* ErAlN2 (R-3m): r²SCAN shear modulus 112.1 GPa, Young's modulus 286 GPa
* Li₆MgZrO₆ (R3): r²SCAN net magnetic moment 0.00 μB per atom
* CdZn₂InTe₄ (R3m): r²SCAN+rVV10 volume 30.2 Å³ per atom
* Heusler Ru₂MnSi: r²SCAN volume 12.7 Å³ per atom
* BaMgGe (Pnma): HSE volume 28.5 Å³ per atom [experiment: BaMgGe (P4/nmm): volume = 28.42 Å³/atom (diffraction)]
* Sc3ZnC4 (Immm): r²SCAN net magnetic moment 0.00 μB per atom
* LiHf₃H₈ (Pm-3m): r²SCAN density of H s states at the Fermi level 0.007 per eV per atom of any kind
* CrSe (P4₂/mmc): r²SCAN largest atomic moment 3.54 μB, magnetisation 0.98 T, lead of parallel spins over the best other order 5 meV per magnetic atom [experiment: CrSe (P63/mmc): ordered moment = 2.9 μB (powder, for Cr, in the basal plane, neutron diffraction)]
* KTlI2 (R-3m): HSE calculated band gap 3.82 eV
* Rb₂CuTaS₄ (F222): r²SCAN+rVV10 formation energy -1.27 eV per atom
* Li₇Si₂O₆(AsO₄) (Cm), compare: mixture: BEEF-vdW formation energy in BEEF-vdW -2.318 eV per atom, spread of the formation energy over BEEF-vdW's ensemble 0.214 eV per atom, spread of the energy above the mixture of its competing phases 3 meV per atom, share of the ensemble in which it lies below the mixture of its competing phases 0.0 %
* Ti2Ni2InSb (P-4m2): r²SCAN formation energy -0.55 eV per atom